DFT results

compound, space group, system, experiment, method, remark, result
Pt₂CuZn₅, "I4/mmm, no. 139", -, -, MACE-MPA-0 (machine-learned potential), -, volume 14.1 Å³/atom
Ga₂AlInAs₃Sb, "Cm, no. 8", "+2% equibiaxial strain in (100), other strain components zero", -, vdW-DF2, -, "energy relative to the unstrained cell 7.139 meV/atom; mean in-plane stress, positive in tension 1.924 GPa"
SiBiTe3, P-31m, -, -, rVV10, -, hole mass (harmonic mean over directions) 0.275 m_e; shear modulus (Hill average) 12.18 GPa; Young's modulus (Hill average) 31.42 GPa; elastic constant C11 57.14 GPa; elastic constant C12 20.16 GPa
La₂PtPdP₂, "P6̄m2, no. 187", -, -, GGA-PBEsol, -, density of states within about 0.2 eV of the Fermi level 0.361 states/eV per atom; shear modulus (Hill average) 49.17 GPa; Young's modulus (Hill average) 129.8 GPa; elastic constant C11 216.8 GPa; elastic constant C12 107.6 GPa; elastic constant C13 80.31 GPa
MgAlSiN₃, "P2₁, no. 4", -, -, r2SCAN+rVV10, -, hole mass (harmonic mean over directions) 1.425 m_e
Ag₅Al, "P4/mmm, no. 123", -, -, v2-sregTM, -, density of states within about 0.2 eV of the Fermi level 0.286 states/eV per atom
In₃Ga₂Sb₅, "R3m, no. 160", -, -, r²SCAN, -, volume 32.7 Å³/atom
Ti₃Co₂IrAl₆, "Cmmm, no. 65", -, -, MS0, -, density of states within about 0.4 eV of the Fermi level 0.581 states/eV per atom; energy of mixing from TiCoAl2 and TiIrAl2 in the P4/mmm structure -5.144 meV/atom
Ag₃CuNi₂Sn₂, "Amm2, no. 38", -, -, SevenNet-0 (machine-learned potential), -, volume 16.4 Å³/atom
TiSe, "P6₃/mmc, no. 194", uniaxial strain ∥ [0001]: -0.5%, unstrained TiSe (P63/mmc): volume 17.06 Å³/atom (diffraction), HSE06, -, volume 16.6 Å³/atom
foordite (SnNb₂O₆), -, -, volume 12.87 Å³/atom (diffraction), HISS+SOC, -, volume 12.8 Å³/atom
YMoO₃, "Pnma, no. 62", "[001] axis strained by +2.4%, remaining dimensions unchanged", -, GGA-PBEsol, not the ground state; doubtful, "energy relative to the unstrained cell 5.988 meV/atom; uniaxial stress, positive in tension 6.868 GPa"
Nb₂WMo₃, "Cmm2, no. 35", -, -, PBEsol+DMFT, -, calculated band gap 0.00 eV
Cd₄Zn₂SeS₃Te₂, "C2, no. 5", "biaxial ε_∥ = -1.5%, (001) plane", -, GGA-PBEsol, -, "energy relative to the unstrained cell 2.111 meV/atom; mean in-plane stress, positive in tension -0.875 GPa"
Sn₄F₄I₃Br, "Cm, no. 8", -, -, HSE06, -, calculated smallest direct gap 2.731 eV
CdInPTe, "R3m, no. 160", -, -, r²SCAN, -, volume 30.0 Å³/atom
SnS2, R-3m, +4.5% uniaxial strain along [1-100], -, rVV10, -, volume 24.0 Å³/atom
Pd₂CuAl₃, "P3̄m1, no. 164", -, -, r²SCAN, -, "density of states within about 0.2 eV of the Fermi level 0.204 states/eV per atom; Drude plasma energy (mean over directions) 6.930 eV; Drude plasma energy (in the basal plane) 7.363 eV; Drude plasma energy (along c) 5.971 eV; resistivity times mean free path, ρλ (mean over directions) 11.62 10⁻¹⁶ Ω m²; resistivity times mean free path, ρλ (in the basal plane) 10.32 10⁻¹⁶ Ω m²"
CuPS₃, "P4₂/mnm, no. 136", uniaxial strain ∥ [001]: +2.4%, "unstrained CuPS3 (P42/mnm): band gap 2.2 eV (298 K, UV-vis diffuse reflectance)", PBEsol+U, -, calculated band gap 1.31 eV
YZrP₂, "P4/mmm, no. 123", -, -, LDA, -, volume 19.2 Å³/atom
PtAg₃, "Pm3̄m, no. 221", -, -, LDA, -, density of states within about 0.2 eV of the Fermi level 0.343 states/eV per atom; mean Fermi velocity 8.426 10⁵ m/s
TaMoVCrC2, P4mm, +2% uniaxial strain along [110], -, MS2, -, density of states within about 0.2 eV of the Fermi level 0.508 states/eV per atom
Rh₃PtGa₂, "P2/m, no. 10", -, -, HISS, without LO-TO splitting, top optical phonon 254 cm-1
VAu3, R-3m, -, -, HSEsol, -, density of states within about 0.4 eV of the Fermi level 0.377 states/eV per atom; spin polarisation near the Fermi level 8.81 %; largest spin moment on one atom 2.727 μB
AgRhPdZn, F-43m, -, -, LDA, without LO-TO splitting, top optical phonon 218 cm-1
ZrPtRuZn, F-43m, -, -, GGA-PBEsol, -, lowest optical phonon at the zone centre (negative if imaginary) 156.0 cm⁻¹
YVB₄, "P6/mmm, no. 191", -, -, PET-OMat-S (machine-learned potential), -, elastic constant C44 210.6 GPa; Poisson's ratio (Hill average) 0.121; longitudinal speed of sound in a polycrystal 9.380 km/s; transverse speed of sound in a polycrystal 6.160 km/s; elastic Debye temperature 941.8 K
Sr₂RuZnO₆, "I4/m, no. 87", -, -, HSE06, doubtful, calculated band gap 0.68 eV
Rb₂MgSiSe₄, "I4̄2m, no. 121", -, -, MACE-MPA-0 (machine-learned potential), -, volume 30.2 Å³/atom
GaB₂N₂As, "P3m1, no. 156", -, -, LDA, -, calculated band gap 0.00 eV
YNiIn₂, "Cmcm, no. 63", -, -, LDA, -, density of states within about 0.4 eV of the Fermi level 0.493 states/eV per atom
Hg3ZnS3Se, P3m1, -, -, Stillinger-Weber (force field), -, shear modulus (Hill average) 24.71 GPa; Young's modulus (Hill average) 66.63 GPa; elastic constant C11 108.2 GPa; elastic constant C12 56.83 GPa; elastic constant C13 53.49 GPa; elastic constant C33 114.4 GPa